Formula  Space group  System  Theory  Remark  Result  experiment
Ni7Be  Fm-3m, No. 225  -  phonons alone in PBEsol, with the spins held in order, at 300 K  -  phonon-limited mean free path of electrons at 300 K 33.5 nm; phonon-limited resistivity at 300 K 3.33 μΩ cm  -
Mg3VS4  P6_3/mmc, No. 194  -  r2SCAN+rVV10  -  calculated band gap 1.94 eV  -
orthorhombic SnSe  Pnma, No. 62  temperature: 600, bands: hse06, carriers: electrons, doping: 19  AMSET without the carriers' screening of phonons (r2SCAN's bands fitted to HSE06's, with spin-orbit coupling)  -  Seebeck coefficient with 10¹⁹ electrons per cm³ at 600 K by AMSET -209 μV/K; peak power factor with electrons at 600 K by AMSET 13.5 μW/(cm K²); peak power factor with electrons at 600 K by AMSET along the best axis 17.0 μW/(cm K²); ratio of the best axis's peak power factor with electrons at 600 K by AMSET to the worst axis's at that doping 1.8; peak figure of merit with electrons at 600 K for an assumed lattice 0.53  -
Ba3Au4Al4  Immm, No. 71  (100) face  r²SCAN  -  work function 3.11 eV  -
ScZr2B4C  R-3m, No. 166  -  r²SCAN  -  shear modulus 204 GPa; Young's modulus 466 GPa  -
TiGe7O16  Cmmm  -  r²SCAN  -  shear modulus 144 GPa; Young's modulus 362 GPa  -
GaSn2Br5  I4/mcm  -  r2SCAN+rVV10  -  formation energy -0.74 eV per atom  -
Cu6Sn4Si6P12S  I-43m, No. 217  -  r²SCAN  -  formation energy -0.20 eV per atom  -
Zn9Ga4Te11  Pm  -  r2SCAN+rVV10  -  formation energy -0.45 eV per atom  -
BaCuPH  P4/nmm, No. 129  -  r2SCAN+rVV10, from the optical spectrum  -  plasma energy of the free electrons 3.42 eV  -
WTc4Si3  I4/mcm, No. 140  -  r²SCAN  -  bulk modulus 280 GPa  -
Cs2Cd2Te3  C2/c, No. 15  -  r2SCAN+rVV10  -  bulk modulus 22 GPa  -
Hf2TlC  P63/mmc  spin-orbit: if heavy  the Boltzmann equation for a metal (r2SCAN, scaled by Ziman's formula, with PBEsol's spin-orbit correction)  -  phonon-limited resistivity at 77 K by Ziman's formula in r2SCAN, with any correction for spin-orbit coupling 2.10 μΩ cm  -
Ho5Al4  P6_3/mcm, No. 193  -  r²SCAN  -  bulk modulus 61 GPa  -
CsSnBi  Cmc2_1, No. 36  (010) face  r²SCAN  -  ionization energy 1.25 eV  -
Ni3ZnN  Cmcm, No. 63  -  isotropic Eliashberg theory in r2SCAN  -  superconducting temperature by isotropic Eliashberg theory 0.0 K  Ni3ZnN (cubic anti-perovskite, Pm-3m): superconducting temperature 3 K
Ca2AsF3  P222_1, No. 17  -  r²SCAN  -  density 3.55 g/cm³; energy above competing phases 54 meV/atom; cohesive energy 4.96 eV/atom  -
KBa3O2  Cmcm, No. 63  -  r²SCAN  the magnetic order is undecided  largest atomic moment 0.04 μB; magnetisation 0.02 T; size of the spin polarisation at Fermi level 7 %  -
Al2SnSe  I-42d  (111) surface  r²SCAN  may be polar  surface energy 0.62 J/m²  -
MgSc5Ti13N20  P1, No. 1  -  r²SCAN  -  volume 10.1 Å³ per atom  -
ordered Cs1.5K0.5HfO3  P-1, No. 2  -  r²SCAN  -  bulk modulus 47 GPa  -
CaGeO3 perovskite  Pnma, No. 62  (012) face  r²SCAN  -  surface energy 1.15 J/m²  -
W4N8H7  R3m, No. 160  -  rev-vdW-DF2  -  magnetic moment 0.00 μB per atom  -
ordered Zr0.8Ti0.2N  I4/m, No. 87  -  r²SCAN  -  shear modulus 159 GPa; Young's modulus 396 GPa  -
KTl5O3  P31m, No. 157  -  HSE06 with spin-orbit coupling where it matters, averaged at 300 K  -  mean hole mass in HSE06 0.67 mₑ  -
SbNOF6  I2_13, No. 199  -  r2SCAN+rVV10  -  bulk modulus 26 GPa  -
Ga4Ge3SiSe4  P-3m1  -  an independent-particle absorption spectrum (r2SCAN+D4, shifted to HSE06's gap)  -  calculated height of the onset of absorption above the band gap 0.15 eV; birefringence at 589 nm 0.033; refractive index at 589 nm 3.22  -
HfSi2O3N2  Pbam, No. 55  -  r²SCAN  -  magnetic moment 0.00 μB per atom  -
Na2CuO2  Immm  temperature: 300  Boltzmann equation in r2SCAN+U  without scattering by spins  mean lattice thermal conductivity at 300 K by the Boltzmann equation in r2SCAN+U 16.60 W/(m K); lattice thermal conductivity in r2SCAN+U at 300 K in the worst direction 8.33 W/(m K); ratio of the lattice thermal conductivity in r2SCAN+U at 300 K in the best direction to that in the worst 3.6  -
VO2  I4/m  -  r²SCAN  -  volume 11.9 Å³ per atom  VO2 (P21/c): volume 9.79 Å³/atom (diffraction)
Gd3Si3B  Imm2, No. 44  -  r²SCAN  -  density 6.98 g/cm³; energy above competing phases 70 meV/atom; cohesive energy 5.33 eV/atom; states at Fermi level 0.31 per eV per atom  -
Pt5Al2O4  R3m, No. 160  -  r²SCAN  -  formation energy -1.56 eV per atom  -